Computed values

With MACE-MPA-0 (machine-learned potential), we obtain for ScGaZnO4 in R3m a mean atomic volume of 11.7 Å³/atom. Calculations on wurtzite-derived MgGeN2 with SevenNet-l3i5+D3(BJ) (machine-learned potential) yield a mean atomic volume of 11.8 Å³/atom. Calculations on SnGeO4 in #31 with rigid-ion Morse (force field) yield a mean atomic volume of 10.6 Å³/atom. Calculations on Al3GaP4 in #215 with MACE-MPA-0 (machine-learned potential) yield a mean atomic volume of 20.8 Å³/atom. With GGA-PBEsol, we obtain for MgIn3Pt4Zn4 in #25 a mean atomic volume of 16.5 Å³/atom. Calculations on Al4AsP3 in P-43m with GFN1-xTB (tight binding) yield a mean atomic volume of 21.4 Å³/atom. Measurements on VCoSi (Pnma) find a volume of 12.23 Å³/atom (293 K, diffraction). With GGA-PBE, we obtain for VCoSi in F-43m a mean atomic volume of 13.2 Å³/atom. With PET-OMat-S (machine-learned potential), we obtain for Nb3V in #51 a mean atomic volume of 17.2 Å³/atom. With LDA, we obtain for MnRhP4 in P2/m a mean atomic volume of 13.2 Å³/atom. Calculations on Ga2Al2SbP3 in #156 with PBE+D3(BJ) yield a mean atomic volume of 22.3 Å³/atom. With MACE-MPA-0 (machine-learned potential), we obtain for Na2GeS3 in #36 a mean atomic volume of 25.7 Å³/atom. With GGA-PBE, we obtain for Al3PAs2 in #44 a mean atomic volume of 22.6 Å³/atom. Calculations on MoSSe in #8 with PBE+D3(BJ) yield a mean atomic volume of 18.5 Å³/atom. With SCAN, we obtain for HfGeSn4N8 in #6 a mean atomic volume of 15.9 Å³/atom. Calculations on SnGeF4 in #4 with r²SCAN+rVV10 yield a mean atomic volume of 16.1 Å³/atom. Calculations on TlInF6 in #148 with MACE-MPA-0 (machine-learned potential) yield a mean atomic volume of 16.9 Å³/atom. With PET-OMat-S (machine-learned potential), we obtain for SnSiGe2 in #160 a mean atomic volume of 25.8 Å³/atom. Calculations on VAl in P4/mmm with GGA-PBE yield a mean atomic volume of 14.4 Å³/atom. With PBE+D3(BJ), we obtain for SrPbBr2I2 in #12 a mean atomic volume of 40.8 Å³/atom. In experiments on SiO2 (P3221), the volume is 12.55 Å³/atom (diffraction). Calculations on quartz (SiO2) in #154 with rigid-ion Morse (force field) yield a mean atomic volume of 12.7 Å³/atom. Calculations on In2AlAs2Sb in #44 with GGA-PBE yield a mean atomic volume of 29.5 Å³/atom. Measurements on CdCl2 (R-3m) find a volume of 24.94 Å³/atom (diffraction). Calculations on CdCl2 in #115 with r²SCAN+D3(BJ) yield a mean atomic volume of 28.0 Å³/atom. With PET-OMAD-S (machine-learned potential), we obtain for Sc3Ta3Ga2N2 in #38 a mean atomic volume of 15.1 Å³/atom. Calculations on SrCa3Mg8 in P3m1 with GGA-PBEsol yield a mean atomic volume of 28.3 Å³/atom. With LDA, we obtain for InAlSe3 in #155 a mean atomic volume of 22.5 Å³/atom. With GGA-PBE, we obtain for FeCo3 in P4/mmm a mean atomic volume of 11.2 Å³/atom. With SevenNet-l3i5+D3(BJ) (machine-learned potential), we obtain for ZnSnO2 in #8 a mean atomic volume of 16.5 Å³/atom. As measured, CV2 (Pbcn) has a volume of 10.99 Å³/atom (diffraction). Calculations on CV2 in Pbcn with GGA-PBE yield a mean atomic volume of 10.9 Å³/atom. Calculations on Co2NiSn2S2 in C2/m with GGA-PBEsol yield a mean atomic volume of 15.2 Å³/atom. Calculations on InGaAlP3 in Cm with PET-OMat-S (machine-learned potential) yield a mean atomic volume of 22.6 Å³/atom. Calculations on WMoSi4 in #65 with GGA-PBEsol yield a mean atomic volume of 13.4 Å³/atom. With SevenNet-l3i5+D3(BJ) (machine-learned potential), we obtain for Y4Bi2NbSbO14 in #12 a mean atomic volume of 14.0 Å³/atom.